VCr3 (Fm-3m, #225) was studied in PBEsol, where its lowest optical phonon at the zone centre (negative if imaginary) equals 297.2 cm⁻¹. FrOsF6 (R-3, #148) was studied in HISS, where its calculated band gap equals 4.9 eV. Within evGW0@r2SCAN, cubic SrCl2 is found to have a calculated band gap of 8.2 eV. Experiment gives it a band gap of 7.5 eV (Cl K and L2). ordered In0.6Ga0.4Sb (Cm, #8) was studied in PET-MAD-S 1.6+D3(BJ) (machine-learned potential), where its elastic Debye temperature equals 214.2 K. TiCo2Pt (P4/mmm, #123) (-1.5% (001) biaxial strain) was studied in EAM (force field) (remark: doubtful: it relaxed to a cell whose proportions differ from the given one's by over 8%), where its volume equals 13 Å³/atom. LaAlCO (P6_3mc, #186) was studied in r²SCAN, where its density equals 5.208 g/cm³, its mean distance to the nearest neighbour equals 2.050 Å, its lattice constant a equals 3.653 Å, its lattice constant c equals 10.70 Å and its mean distance from the La site to its 6 nearest neighbours equals 2.559 Å. LaRuGeN (P4/nmm, #129) was studied in r²SCAN, where its volume equals 17 Å³/atom. Within optB88-vdW, SnSi5 (P3m1, #156) (+1.5% (0001) biaxial strain) is found to have an energy relative to the unstrained cell of 5.245 meV/atom and a mean in-plane stress, positive in tension of 2.439 GPa. GaAl2As3 (I-4m2, #119) (at 1 gigapascals) was studied in PBEsol, where its volume equals 23 Å³/atom. Ba3ZnO4 (R-3c, #167) was studied in rigid-ion Morse (force field), where its volume equals 19 Å³/atom. Within r²SCAN, V3N (P6_322, #182) is found to have a lowest optical phonon at the zone centre (negative if imaginary) of 69.04 cm⁻¹. AlPSSe3 (P1) was studied in r2SCAN+D3(BJ), where its lowest optical phonon at the zone centre (negative if imaginary) equals 67.16 cm⁻¹, its mean electronic relative permittivity equals 5.789 and its long-wavelength refractive index (mean over directions) equals 2.406. RbScO2 (R-3m, #166) was studied in optB88-vdW, where its volume equals 15 Å³/atom. In experiments on RbScO2 (P63/mmc), the volume is 14.63 Å³/atom (diffraction). Sr2LaNbO6 (C2/m, #12) was studied in PBEsol, where its hole mass (harmonic mean over directions) equals 3.280 m_e, its shear modulus (Hill average) equals 46.46 GPa, its Young's modulus (Hill average) equals 124.7 GPa, its Poisson's ratio (Hill average) equals 0.342 and its longitudinal speed of sound in a polycrystal equals 5.884 km/s. PbCd5S6 (R3, #146) was studied in HSE06, where its volume equals 27 Å³/atom. ZrAlSe (P4/nmm, #129) (fixed ZrGaSe cell) was studied in SevenNet-0 (machine-learned potential), where its lowest optical phonon at the zone centre (negative if imaginary) equals 77.57 cm⁻¹. Al4P2AsSb (Amm2) (+1.5% biaxial strain in the (001) plane) was studied in HSE12, where its calculated band gap equals 1.5 eV. ZnIn3SbTe4 (P1, #1) (fixed ZnIn3AsTe4 cell) was studied in PET-OMat-S+D3(BJ) (machine-learned potential), where its lowest optical phonon at the zone centre (negative if imaginary) equals 49.50 cm⁻¹. W4S3Se5 (P3m1) was studied in LDA, where its energy of formation equals -0.7 eV/atom. Within vdW-DF-cx, Hf3NbC2N2 (P-6m2) (on the lattice of Hf3ZrC2N2) is found to have a density of states within about 0.2 eV of the Fermi level of 0.248 states/eV per atom. Be4Se3O (P-43m, #215) was studied in LDA, where its longitudinal speed of sound in a polycrystal equals 6.655 km/s, its transverse speed of sound in a polycrystal equals 3.960 km/s and its elastic Debye temperature equals 547.0 K. Within Tersoff (force field), Si7Ge9 (P3m1) (+2.4% uniaxial strain along [0001]) is found to have a lowest optical phonon at the zone centre (negative if imaginary) of 44.61 cm⁻¹. Within r²SCAN, Li2SnGeSe3S (Cm, #8) (-1.6% (100) biaxial strain) (remark: without LO-TO splitting) is found to have a top optical phonon of 366 cm-1. Within LDA, TaNi2Al (Fm-3m) is found to have a calculated band gap of 0.0 eV. When TaNi2Al (Fm-3m) is measured, the band gap is 0 eV (Heusler, a metal, no gap). BiCuSeO (P4/nmm) (-0.75% biaxial strain in the (001) plane) was studied in r²SCAN (remark: without LO-TO splitting), where its top optical phonon equals 429 cm-1. Ruddlesden-Popper Ba2ZrO4 (-3% (001) biaxial strain) was studied in SevenNet-l3i5+D3(BJ) (machine-learned potential), where its energy relative to the unstrained cell equals 24.25 meV/atom and its mean in-plane stress, positive in tension equals -8.069 GPa. ordered Si0.5Ge0.5 (P-6m2, #187) (+1% (0001) biaxial strain) was studied in PBEsol, where its energy relative to the unstrained cell equals 2.608 meV/atom and its mean in-plane stress, positive in tension equals 1.949 GPa. Ge6SiC (R3m) (+0.5% uniaxial strain along [0001]) was studied in HSE06, where its calculated band gap equals 0.0 eV. Within LDA, TaSi5Mo2Ru4 (I4/mmm, #139) is found to have a calculated band gap of 0.0 eV. Pb5S3Se2 (R-3m) (-1.5% uniaxial strain along [0001]) was studied in r²SCAN, where its lattice constant a equals 4.304 Å, its lattice constant c equals 51.66 Å, its density equals 7.757 g/cm³, its mean distance to the nearest neighbour equals 3.015 Å, its shortest distance from S to its first shell of neighbours equals 2.992 Å and its longest distance from S to its first shell of neighbours equals 2.996 Å. HfPtSe3Te (P3m1, #156) (-0.75% (0001) biaxial strain) was studied in rVV10 (remark: without LO-TO splitting), where its top optical phonon equals 206 cm-1. Sc2SnP (R-3m, #166) was studied in SevenNet-0 (machine-learned potential) (remark: without LO-TO splitting), where its top optical phonon equals 300 cm-1.